WMoS₂Te₂ (#6); LDA; average DOS within approximately ±0.4 eV of the Fermi level: 0.309 states/eV per atom
Mg5ZnAl4N8 (P1); PET-OMAD-S+D3(BJ) (machine-learned potential); bulk modulus K: 140 GPa
gallium monoarsenide (#166), (0001) face, film thickness 6.7 Å; r2SCAN; ionisation energy: 4.7 eV [experiment: GaAs (F-43m): ionisation energy 5.5 eV (sum of gap and electron affinity)]
anhydrite (anhydrous calcium sulfate), (001) face, film thickness 10.5 Å; HSE06; calculated bandgap energy: 7.2 eV
chromium(III) tantalate (#31); PBEsol; largest on-site spin moment: 2.281 Bohr magnetons
TiBr3, Te substituting for Br in a sheet, 4.17% Te; PBE (remark: doubtful); average DOS within approximately ±0.4 eV of the Fermi level: 0.610 states/eV per atom; spin polarisation of the electronic states near the Fermi level: 93.37 %
CsRbO2 (Imm2), (100) surface, 8.4 Å film; PBE; electron affinity (EA): 1.0 eV
SrNi2As2, (101) film, about 8 Å thick (on the ordered crystal's own axes), with Sb for the outermost As; PW91; average DOS within approximately ±0.2 eV of the Fermi level: 0.823 states/eV per atom
CdAs (#61), (010) face, film thickness 11.7 Å; HSE06@PBE; electron affinity (EA): 4.0 eV
thallium gallium ditelluride (#140), (101) face, film thickness 10.5 Å; PBE; ionisation energy: 4.6 eV
ZrTiN2 (P4/mmm); PBEsol; volume: 11 A^3/atom
Sn₄S₅Te₂Se (#8); PBEsol; volume: 26 A^3/atom
NbMo, (100) film, ~8 Å thick, outermost Mo replaced by Re; RPBE; work function Φ: 3.7 eV
Mg₂CdZnO₄ (#160); MACE-MPA-0+D3(BJ) (machine-learned potential); shear modulus (VRH average): 77.01 GPa; Young's modulus (Voigt–Reuss–Hill average): 199.2 GPa; C11: 268.2 GPa; C12: 105.7 GPa; C13: 101.1 GPa; C33: 295.0 GPa
KNaBiNbO₆ (#216); MACE-MPA-0+D3(BJ) (machine-learned potential); formation energy from the elements: -1.9 eV atom⁻¹
aluminium; PBE+D3(BJ); average DOS within approximately ±0.4 eV of the Fermi level: 0.400 states/eV per atom; orientationally averaged unscreened plasma frequency: 12.43 eV; orientationally averaged ρλ figure of merit: 5.009 10⁻¹⁶ Ω m² [experiment: plasma energy 14.98 eV, product of resistivity and mean free path 7.6 10⁻¹⁶ Ω m² (single crystal, by Fuchs' model, residual resistivity against thickness)]
Sn₄S₅Se₃ (#160), neutral Se vacancy (V_Se), 24-atom supercell, elemental reference states; PBEsol; formation energy: 1.4 eV
Sc₄AlGaN₆ (#12), (010) face, film thickness 13.8 Å; PBE; ionisation energy: 3.3 eV
L10 NiFe (#123), (110) face, film thickness 3.5 Å; PBEsol; work function Φ: 4.7 eV
Ge₂SSe (#26), sheet, 3 layers thick; HSE06@PBE; calculated bandgap energy: 1.6 eV [experiment: bulk Ge2SSe (alloy, Pnma): band gap 1.28 eV (optical absorption)]
SnGeTe2 (Cm); CHGNet 0.3.0 (machine-learned potential); volume: 30 A^3/atom
In₄TeSeS₂ (#8), sheet, 2 layers thick; PBE+D3(BJ); calculated bandgap energy: 1.1 eV
CaZrSb₂ (#166); PBE; average DOS within approximately ±0.2 eV of the Fermi level: 0.248 states/eV per atom; avg. Fermi velocity vF: 5.829 10⁵ m/s
In5GaSe6 (Cm), sheet, 2 layers; HSE06@PBE; calculated lowest direct bandgap: 1.761 eV